Computed values

S8O in Cmc21, orthorhombic by r2SCAN+D4 → V/N 24.6 Å^3/atom; vs expt.: S8O (Pca21): volume = 23.66 Å³/atom (diffraction)
cesium iron titanium oxide CsFeTiO4 in Cc, monoclinic by r2SCAN meta-GGA → V/N 19.0 Å^3/atom